1. orthorhombic BaPbSn2O6 (space group Amm2, orthorhombic), -4.5% biaxial strain in the (100) plane: DFT (r2SCAN) lattice constant a 8.487 Å, lattice constant b 5.552 Å, lattice constant c 5.581 Å, density 8.562 g/cm³, mean distance to the nearest neighbour 2.126 Å, strain normal to the (100) plane 3.228 %
2. hexagonal ordered In0.5Ga0.5Se (space group P-6m2, hexagonal), +1.6% biaxial strain in the (0001) plane: r2SCAN+D3(BJ) lattice constant a 3.943 Å, lattice constant c 16.40 Å, density 5.151 g/cm³, mean distance to the nearest neighbour 2.551 Å, shortest distance from Ga to its first shell of neighbours 2.438 Å, longest distance from Ga to its first shell of neighbours 2.515 Å
3. trigonal ordered Hf0.5Zr0.25Ti0.25Se2 (space group P-3m1, trigonal), +1.2% biaxial strain in the (0001) plane: r2SCAN+D3(BJ) lattice constant a 3.755 Å, lattice constant c 24.41 Å, density 6.281 g/cm³, mean distance to the nearest neighbour 2.652 Å, shortest distance from Ti to its first shell of neighbours 2.598 Å, longest distance from Ti to its first shell of neighbours 2.598 Å
4. B12PbSn (space group P4/mmm), at 6 GPa: DFT-PBE lattice constant a 4.160 Å, lattice constant c 8.319 Å, density 5.256 g/cm³, mean distance to the nearest neighbour 1.877 Å, shortest distance from B to its first shell of neighbours 1.673 Å, longest distance from B to its first shell of neighbours 1.756 Å
5. rhombohedral Hf5Al2C3 (space group R-3m, rhombohedral), at 8 GPa: DFT-PBE lattice constant a 3.234 Å, lattice constant c 50.19 Å, density 10.76 g/cm³, mean distance to the nearest neighbour 2.377 Å, shortest distance from Hf to its first shell of neighbours 2.208 Å, longest distance from Hf to its first shell of neighbours 2.318 Å
6. H2CdO2, nanosheet: DFT-PBEsol lattice constant a 3.517 Å, height between the outermost atoms 4.126 Å, shortest distance from Cd to its first shell of neighbours 2.305 Å, longest distance from Cd to its first shell of neighbours 2.305 Å
7. trigonal HgSiN2 (space group P3m1, trigonal), -1.2% biaxial strain in the (11-20) plane: DFT-PBE lattice constant a 3.115 Å, lattice constant c 5.887 Å, density 8.515 g/cm³, mean distance to the nearest neighbour 1.850 Å, shortest distance from Si to its first shell of neighbours 1.633 Å, longest distance from Si to its first shell of neighbours 1.633 Å
8. monoclinic GaAl2N3 (space group Cm, monoclinic): DFT-PBE lattice constant a 11.58 Å, lattice constant b 3.159 Å, lattice constant c 7.477 Å, density 4.165 g/cm³, mean distance to the nearest neighbour 1.912 Å, β of the conventional cell 104.9 °
9. Al8P2As3Sb3 (space group P3m1), +2.4% uniaxial strain along [0001]: DFT (r2SCAN) lattice constant a 4.080 Å, lattice constant c 27.72 Å, density 3.606 g/cm³, mean distance to the nearest neighbour 2.500 Å, shortest distance from Al to its first shell of neighbours 2.409 Å, longest distance from Al to its first shell of neighbours 2.710 Å
10. WReS3Se (space group P3m1): PBE+D3(BJ) lattice constant a 3.215 Å, lattice constant c 12.03 Å, density 8.405 g/cm³, mean distance to the nearest neighbour 2.420 Å
11. Ga3AsSb2 (space group Imm2): DFT-PBEsol lattice constant a 4.231 Å, lattice constant b 12.67 Å, lattice constant c 5.960 Å, density 5.482 g/cm³, mean distance to the nearest neighbour 2.529 Å, shortest distance from As to its first shell of neighbours 2.468 Å
12. CoPtSi2 (space group P21), +1.5% biaxial strain in the (010) plane: DFT-PBEsol lattice constant a 4.627 Å, lattice constant b 4.559 Å, lattice constant c 4.795 Å, density 10.19 g/cm³, mean distance to the nearest neighbour 2.365 Å, shortest distance from Si to its first shell of neighbours 2.326 Å
13. monoclinic Fe2PtNi (space group P2/m, monoclinic), -1.5% biaxial strain in the (001) plane: DFT-PBE lattice constant a 4.399 Å, lattice constant b 2.623 Å, lattice constant c 4.555 Å, density 12.14 g/cm³, mean distance to the nearest neighbour 2.561 Å, shortest distance from Fe to its first shell of neighbours 2.561 Å
14. rhombohedral Y2Sc3N5 (space group R-3m, rhombohedral), -1.5% biaxial strain in the (0001) plane: DFT-PBE lattice constant a 3.260 Å, lattice constant c 40.76 Å, density 5.083 g/cm³, mean distance to the nearest neighbour 2.312 Å, shortest distance from N to its first shell of neighbours 2.282 Å, longest distance from N to its first shell of neighbours 2.381 Å
15. trigonal Tl2Co2B2O7 (space group P-31c, trigonal): PBE+U lattice constant a 5.028 Å, lattice constant c 16.31 Å
16. W6MoN7 (space group Cm): DFT-PBE lattice constant a 7.628 Å, lattice constant b 2.867 Å, lattice constant c 13.21 Å, density 14.91 g/cm³, mean distance to the nearest neighbour 2.179 Å, β of the conventional cell 90.56 °
17. trigonal GaAl2PAs2 (space group P3m1, trigonal): DFT-PBE lattice constant a 4.001 Å, lattice constant c 9.808 Å, density 3.719 g/cm³, mean distance to the nearest neighbour 2.434 Å
18. bcc elemental iron: DFT-PBE lattice constant a 2.843 Å, density 8.075 g/cm³, mean distance to the nearest neighbour 2.462 Å [experimental value: a = 2.93 Å (δ, bcc), density 7870 kg/m³, or 7.87 g/cm³ (at STP)]
19. hexagonal GdH3O3, -0.5% biaxial strain in the (0001) plane: DFT-PBE lattice constant a 6.383 Å, lattice constant c 3.634 Å, density 5.395 g/cm³, mean distance to the nearest neighbour 1.187 Å, shortest distance from Gd to its first shell of neighbours 2.467 Å, longest distance from Gd to its first shell of neighbours 2.818 Å [experimental value: unstrained GdH3O3 (P63/m): a = 6.345, c = 3.63 Å, density 5.56 g/cm³]
20. rhombohedral CaCr4S8 (space group R-3m, rhombohedral), no spin: DFT-PBEsol lattice constant a 6.146 Å, lattice constant c 21.50 Å, density 3.575 g/cm³, mean distance to the nearest neighbour 2.326 Å
21. rhombohedral ordered Hf0.4Ti0.6N (space group R-3m, rhombohedral): DFT-PBE lattice constant a 3.099 Å, lattice constant c 37.73 Å, density 9.057 g/cm³, mean distance to the nearest neighbour 2.178 Å, shortest distance from Ti to its first shell of neighbours 2.149 Å, longest distance from Ti to its first shell of neighbours 2.173 Å
22. η-W3Mn3C: DFT-PBE lattice constant a 11.12 Å
23. tetragonal MnCo7 (space group P4/mmm, tetragonal), +1.2% biaxial strain in the (001) plane: DFT-PBEsol lattice constant a 3.510 Å, lattice constant c 6.839 Å, density 9.215 g/cm³, mean distance to the nearest neighbour 2.448 Å, shortest distance from Co to its first shell of neighbours 2.446 Å, longest distance from Co to its first shell of neighbours 2.482 Å
24. orthorhombic ZnSnPAs (space group I212121, orthorhombic), -0.75% uniaxial strain along [001]: DFT-PBEsol lattice constant a 5.725 Å, lattice constant b 5.753 Å, lattice constant c 11.43 Å, density 5.117 g/cm³, mean distance to the nearest neighbour 2.426 Å, shortest distance from As to its first shell of neighbours 2.446 Å
25. wurtzite zinc monoselenide, -1.5% biaxial strain in the (0001) plane: DFT-PBEsol lattice constant a 3.920 Å, lattice constant c 6.601 Å, density 5.458 g/cm³, mean distance to the nearest neighbour 2.422 Å, shortest distance from Zn to its first shell of neighbours 2.422 Å, longest distance from Zn to its first shell of neighbours 2.439 Å [experimental value: unstrained ZnSe (P63mc): a = 4.003, c = 6.54 Å (single crystal); unstrained ZnSe (wurtzite, P63mc): density 5.266 g/cm³]
26. SbNiS3 (space group C2/m), at 4.5 GPa: rVV10 lattice constant a 6.646 Å, lattice constant b 10.56 Å, lattice constant c 5.913 Å, density 4.842 g/cm³, mean distance to the nearest neighbour 2.360 Å, shortest distance from S to its first shell of neighbours 2.306 Å
27. rhombohedral Ru4Mn (space group R-3m, rhombohedral), at 4.5 GPa: DFT-PBE lattice constant a 2.662 Å, lattice constant c 32.24 Å, density 11.57 g/cm³, mean distance to the nearest neighbour 2.603 Å, mean distance from the Ru site to its 12 nearest neighbours 2.661 Å
28. rhombohedral CuHFCl (space group R3m, rhombohedral): PBE+D3(BJ) lattice constant a 3.853 Å, density 2.834 g/cm³, mean distance to the nearest neighbour 1.550 Å, shortest distance from H to its first shell of neighbours 0.956 Å, longest distance from H to its first shell of neighbours 0.956 Å
29. hexagonal ordered W0.5Mo0.5SSe (space group P-6m2, hexagonal), +3% biaxial strain in the (0001) plane: PBE+D3(BJ) lattice constant a 3.310 Å, lattice constant c 12.29 Å, density 7.147 g/cm³, mean distance to the nearest neighbour 2.490 Å, shortest distance from W to its first shell of neighbours 2.541 Å, longest distance from W to its first shell of neighbours 2.541 Å
30. orthorhombic Ba2SnTiO6 (space group Amm2, orthorhombic), -1.5% uniaxial strain along [010]: DFT-PBEsol lattice constant a 8.097 Å, lattice constant b 5.704 Å, lattice constant c 5.823 Å, density 6.635 g/cm³, mean distance to the nearest neighbour 2.121 Å, shortest distance from Ba to its first shell of neighbours 2.806 Å
31. tetragonal silver indium disulfide, -1% biaxial strain in the (110) plane: DFT (r2SCAN) lattice constant a 5.900 Å, lattice constant c 11.22 Å, density 4.881 g/cm³, mean distance to the nearest neighbour 2.493 Å, shortest distance from Ag to its first shell of neighbours 2.553 Å, longest distance from Ag to its first shell of neighbours 2.555 Å [experimental value: unstrained AgInS2 (chalcopyrite, I-42d): a = 5.879, c = 11.203 Å, density 5 g/cm³ (X-ray)]
32. tetragonal PtCdC2 (space group P4/nmm, tetragonal), at 5 GPa: DFT-PBE lattice constant a 3.920 Å, lattice constant c 6.922 Å, density 10.35 g/cm³, mean distance to the nearest neighbour 1.767 Å, shortest distance from Cd to its first shell of neighbours 2.183 Å, longest distance from Cd to its first shell of neighbours 2.183 Å